Simulation summary

Calculations on Ca6SiGe5 [No. 5] with SevenNet-l3i5 (machine-learned potential) yield an energy of formation of -0.6 eV per atom.
Calculations on CoIr2Pd3 [R32] with HSE06 hybrid DFT (remark: doubtful: the cell isn't fully relaxed) yield an energy of formation of 0.0 eV per atom.
With DFT (PBEsol), we obtain for FeNi2Ge [Fm-3m] an energy of formation of -0.2 eV per atom. In experiments on FeNi2Ge (alloy, Pm-3m), the formation enthalpy is -103.2 kJ/mol (high-temperature direct reaction calorimetry).
Calculations on Fe3Pt2Co3 [No. 166] with DFT (PBEsol) yield an energy of formation of 0.0 eV per atom.
Calculations on antimony pentachloride (SbCl5) [No. 194] with r2SCAN meta-GGA (remark: doubtful: it includes the strain energy of another functional's geometry) yield an energy of formation of -0.8 eV per atom.
With SevenNet-0 (machine-learned potential), we obtain for Ag6TeO6 [R-3] (remark: doubtful: it relaxed to a cell whose proportions differ from the given one's by over 8%) an energy of formation of -0.4 eV per atom.
With r2SCAN meta-GGA, we obtain for GaIn4Sc5 [No. 123] an energy of formation of -0.6 eV per atom.
With r2SCAN meta-GGA, we obtain for zinc-blende titanium mononitride an energy of formation of -1.7 eV per atom. Experimentally, TiN (face-centred cubic, Fm-3m) has a formation enthalpy of -80.5 kcal/mol.
Calculations on GaZnAgIr [No. 216] with DFT-LDA yield an energy of formation of -0.1 eV per atom.
Calculations on CoMoTi2 [No. 225] with r2SCAN meta-GGA yield an energy of formation of -0.2 eV per atom.
With r2SCAN meta-GGA, we obtain for SbAlPAs [Cm] an energy of formation of -0.1 eV per atom.
Calculations on C3Te2 [No. 64] with DFT-LDA (remark: doubtful: it includes the strain energy of another functional's geometry) yield an energy of formation of 1.2 eV per atom.
Calculations on Hg4S3Te [Pm] with DFT (PBEsol) yield an energy of formation of -0.2 eV per atom.
With MS2, we obtain for InLiGeSe4 [No. 82] (remark: doubtful: it includes the strain energy of another functional's geometry) an energy of formation of -0.6 eV per atom.
Calculations on ferric sulfide (Fe2S3) [No. 12] with PET-OMat-S (machine-learned potential) yield an energy of formation of -0.3 eV per atom.
Calculations on CdMg3O4 [No. 166] with DFT (PBEsol) yield an energy of formation of -2.3 eV per atom.
With HSE06 hybrid DFT, we obtain for CaCuRbS2 [No. 67] an energy of formation of -1.3 eV per atom.
Calculations on Co2MoHf3Ge3 [No. 38] with DFT (PBEsol) yield an energy of formation of -0.7 eV per atom.
With r2SCAN+rVV10, we obtain for FeZr6Sb2 [No. 189] (remark: doubtful: it includes the strain energy of another functional's geometry) an energy of formation of -0.5 eV per atom.
Calculations on Zn4Rh8CdMgGe2 [No. 139] with SevenNet-l3i5 (machine-learned potential) yield an energy of formation of -0.5 eV per atom.
With DFT-LDA, we obtain for cadmium tellurate (CdTeO4) [No. 31] (remark: doubtful: it includes the strain energy of another functional's geometry) an energy of formation of -1.1 eV per atom.
With SevenNet-0 (machine-learned potential), we obtain for MgRuPtIn [P4/mmm] (remark: doubtful: it relaxed to a cell whose proportions differ from the given one's by over 8%) an energy of formation of -0.4 eV per atom.
Calculations on CoMgO2 [No. 47] with r2SCAN meta-GGA (remark: doubtful: it includes the strain energy of another functional's geometry) yield an energy of formation of -2.0 eV per atom.
Calculations on Hf3ScC2Te2 [No. 187] with DFT (PBEsol) yield an energy of formation of -0.9 eV per atom.
With r2SCAN meta-GGA, we obtain for Mo4Ta3 [No. 107] an energy of formation of -0.1 eV per atom.
Calculations on AlIr2Ca2 [No. 71] with PET-OMAD-S (machine-learned potential) yield an energy of formation of -0.6 eV per atom.
Calculations on BeCa3N2O [No. 123] with HSE06 hybrid DFT yield an energy of formation of -1.5 eV per atom.
With r2SCAN meta-GGA, we obtain for Pd3Mg3P4 [No. 215] an energy of formation of -0.4 eV per atom.
With SCAN+rVV10, we obtain for MgCd3S3Se [Fmmm] (remark: doubtful: it includes the strain energy of another functional's geometry) an energy of formation of -0.9 eV per atom.
With HSE06 hybrid DFT, we obtain for CdHg4S3Se2 [No. 160] (remark: doubtful: it includes the strain energy of another functional's geometry) an energy of formation of -0.1 eV per atom.
Calculations on PtPdZr10 [No. 12] with DFT-LDA (remark: doubtful: it includes the strain energy of another functional's geometry) yield an energy of formation of -0.3 eV per atom.
With DFT-LDA, we obtain for Ru3LiC [No. 221] (remark: doubtful: it includes the strain energy of another functional's geometry) an energy of formation of 0.3 eV per atom.